{"formula": "Ti3FeIr2Ga2Al", "sg": "Amm2", "xc": "r²SCAN", "atomic volume [Å^3/atom]": 14.7}
{"formula": "trigonal Np2AsN2", "sg": "P-3m1", "xc": "r²SCAN", "atomic volume [Å^3/atom]": 17.3}
{"formula": "hexagonal Zr4InGeN2", "sg": "P-6m2", "xc": "r²SCAN", "atomic volume [Å^3/atom]": 16.7}
{"formula": "orthorhombic BaSb2O6", "sg": "Fddd", "xc": "r²SCAN", "atomic volume [Å^3/atom]": 15.5, "experimental value": "BaSb2O6 (P-31m): volume 15.59 Å³/atom (294 K, diffraction)"}
{"formula": "YCuAl3", "sg": "I4mm", "xc": "r²SCAN", "atomic volume [Å^3/atom]": 18.1}
{"formula": "tetragonal LaIr2GeP", "sg": "P4/nmm", "xc": "r²SCAN", "atomic volume [Å^3/atom]": 17.6}
{"formula": "orthorhombic intermetallic YPtIn2", "sg": "Cmcm", "xc": "r²SCAN", "atomic volume [Å^3/atom]": 22.0}
{"formula": "CsPuSnCl6", "sg": "P312", "xc": "r2SCAN+U", "atomic volume [Å^3/atom]": 39.0}
{"formula": "orthorhombic intermetallic MgCoIn", "sg": "Pmmm", "xc": "r²SCAN", "atomic volume [Å^3/atom]": 19.1}
{"formula": "Cu2ZnO4", "sg": "I41/amd", "xc": "r²SCAN", "atomic volume [Å^3/atom]": 10.9}
{"formula": "tetragonal intermetallic Sc3InAl2", "sg": "P4/mmm", "xc": "r²SCAN", "atomic volume [Å^3/atom]": 20.3}
{"formula": "monoclinic lithium strontium molybdenum oxide (Li3Sr2MoO6)", "sg": "C2/m", "xc": "r2SCAN+U", "atomic volume [Å^3/atom]": 12.6}
{"formula": "rhombohedral ScHBr2", "sg": "R3m", "xc": "r2SCAN+rVV10", "atomic volume [Å^3/atom]": 19.3}
{"formula": "Sc2Rh", "sg": "Fddd", "xc": "r²SCAN", "atomic volume [Å^3/atom]": 20.0}
{"formula": "rhombohedral intermetallic Au4Al2Sn", "sg": "R-3m", "xc": "r²SCAN", "atomic volume [Å^3/atom]": 19.2}
{"formula": "orthorhombic intermetallic RhPt3Al", "sg": "Cmcm", "xc": "r²SCAN", "atomic volume [Å^3/atom]": 14.6}